compound, symmetry, system, functional, remark, result, observed
Bi1 O6 Sc1 Sr2, R-3, -, optPBE-vdW, -, formation energy -2.67 eV per atom, -
Cd2 Cs1 P2 Rb1, P4mm, -, mTASK, -, hole mass (harmonic mean over directions) 0.607 m_e, -
ZrNb2ReS8, P3m1, +1.6% biaxial strain in the (0001) plane, rVV10, doubtful, density of states within about 0.4 eV of the Fermi level 0.558 states/eV per atom, -
Hf3 N2 S2 Zr1, P3m1, -, vdW-DF3-opt1, doubtful: it includes the strain energy of another functional's geometry, formation energy -1.81 eV per atom, -
BaPt2As, I-42d, at 1.5 GPa, r2SCAN meta-GGA, -, density of states within about 0.2 eV of the Fermi level 0.267 states/eV per atom, -
B2 Ge1 Mg1 O6, R-3, "+4.5% biaxial strain in (11-20), no Poisson relaxation", r2SCAN meta-GGA, -, static dielectric constant 10.6, -
K3 Rb1 Se1 Te1, R3m, -, RPA@r²SCAN, -, formation energy -1.24 eV per atom, -
F8 K1 Rb1 Sb2, C2, -, r2SCAN meta-GGA, -, volume 18.8 Å³ per atom, -
wurtzite CdSe, P63mc, -1.5% uniaxial strain along [11-20], DD-r²SCANH, -, calculated smallest direct gap 1.621 eV, unstrained CdSe (P63mc): band gap = 1.7 eV (bulk)
TlPbGaH6, P3m1, -, PET-MAD-S 1.6 (machine-learned potential), without LO-TO splitting, highest zone-center phonon 1538 cm⁻¹, -
In2Al2P3Sb, R3m, -, mBEEF, -, volume 25.1 Å³ per atom, -
Au1 Na1 P2, Cm, -, B3PW91, -, calculated band gap 1.00 eV, -
Cl5 Cs4 Tl1, I4, -, r2SCAN meta-GGA, -, mean electronic relative permittivity 2.559; long-wavelength refractive index (mean over directions) 1.600; birefringence (extraordinary less ordinary index) -0.001, -
tetragonal PbTiO3, P4mm, +1.5% shear strain between [110] and [001], DFT (PBEsol), doubtful: it relaxed to a cell whose proportions differ from the given one's by over 8%, lowest optical phonon at the zone centre (negative if imaginary) 93.82 cm⁻¹, -
mercury sulfide, P42/mnm, -, r²SCAN+D3(BJ)-ATM, -, volume 27.0 Å³ per atom, HgS (F-43m): volume = 25.05 Å³/atom (diffraction)
Au2 La1 P2 Sr1, P-3m1, -, DFT (PBEsol), without LO-TO splitting, highest zone-center phonon 261 cm⁻¹, -